CdAlGaSe3Te (P1), -1.5% biaxial strain in the (100) plane
functional: r2SCAN+SOC
volume: 27.4 Å³ per atom

ordered Hg0.5Zn0.5Se (P-4m2), under 1.5 GPa
functional: PET-MAD-S 1.6+D3(BJ) (machine-learned potential)
volume: 24.9 Å³ per atom

SrZrN2 (R-3m)
functional: DFT (LDA)
volume: 13.9 Å³ per atom

BaCaSr2Au8 (C2/m)
functional: hybrid DFT (HSE06)
volume: 25.9 Å³ per atom

ordered AlSb0.5As0.5 (P4/mmm)
functional: PET-OMat-S (machine-learned potential)
volume: 21.4 Å³ per atom

Cs4Na3LiSe4 (I-42m)
functional: DFT (LDA)
volume: 29.9 Å³ per atom

Cd3Hg3S2Se4 (P-3m1)
functional: DFT (r2SCAN)
volume: 22.4 Å³ per atom

KB3S5 (P1), under uniaxial strain of -1.2% in the [010] direction
functional: MACE-MPA-0 (machine-learned potential)
volume: 21.5 Å³ per atom

VTi2Se6 (R-3)
functional: r2SCAN+D3(BJ)
volume: 21.2 Å³ per atom

Sn3InN (Pm-3m)
functional: r2SCAN+rVV10
volume: 21.9 Å³ per atom

TaTiNb4Si4 (P4/m)
functional: HSE03
volume: 15.5 Å³ per atom

Ir2Si (P-62m)
functional: DFT (LDA)
volume: 13.6 Å³ per atom

Ti6Hf2NbIn3 (Cmmm)
functional: DFT (r2SCAN)
volume: 19.1 Å³ per atom

BaYLiAg (I4/mmm)
functional: DFT (r2SCAN)
volume: 29.7 Å³ per atom

BiAlSb2S6 (R3m)
functional: HSE06+D3(BJ)
volume: 22.0 Å³ per atom

ZrIrZnIn (F-43m), -1% uniaxial strain along [110]
functional: MS-B86bl
volume: 17.3 Å³ per atom

AuVO3 (R-3)
functional: OFR2
volume: 11.9 Å³ per atom

Y3NbN4 (Cmmm)
functional: hybrid DFT (HSE06)
volume: 13.1 Å³ per atom

MoVS2Se2 (P-6m2)
functional: BEEF-vdW
remark: doubtful: it relaxed to a cell whose proportions differ from the given one's by over 8%
volume: 20.7 Å³ per atom

Mo4SiCN2 (Pmm2)
functional: hybrid DFT (HSE06)
volume: 11.1 Å³ per atom

L10 TiAl, under uniaxial strain of -1% in the [001] direction
functional: r2SCAN+rVV10
volume: 15.9 Å³ per atom

ordered In0.5Al0.5As0.25Sb0.75 (R3m)
functional: PET-MAD-S 1.6 (machine-learned potential)
volume: 30.5 Å³ per atom

ordered MgMnSn0.75Ge0.25 (I4mm)
functional: DFT (r2SCAN)
volume: 20.4 Å³ per atom

Na3PSe4 (Pmn21)
functional: DFT (r2SCAN)
volume: 30.0 Å³ per atom

W3MoSO7 (Pm)
functional: rVV10
volume: 12.8 Å³ per atom

ordered AgSi0.5Sn0.5 (P4/mmm)
functional: DFT-PBEsol
volume: 18.5 Å³ per atom

CaZrGeO5 (C2/c), -1.6% biaxial strain parallel to (001)
functional: rigid-ion Morse (force field)
volume: 13.4 Å³ per atom

Sr2Ge (Fm-3m), -0.5% uniaxial strain along [111]
functional: AM05
volume: 36.5 Å³ per atom
measured: unstrained Sr2Ge (Pnma): volume = 33.67 Å³/atom (diffraction)

Ag2ZrCl6 (R-3), -1% biaxial strain parallel to (0001)
functional: HSE06+D3(BJ)
volume: 23.7 Å³ per atom

NaLuO2 (P6_3/mmc)
functional: DFT-PBEsol
volume: 13.2 Å³ per atom

Rh5Pb3 (Cmmm)
functional: hybrid DFT (HSE06)
volume: 16.9 Å³ per atom

Pd, under uniaxial strain of -1.6% in the [111] direction
functional: BLYP
volume: 16.2 Å³ per atom
measured: unstrained Pd (Fm-3m): volume = 14.75 Å³/atom (diffraction)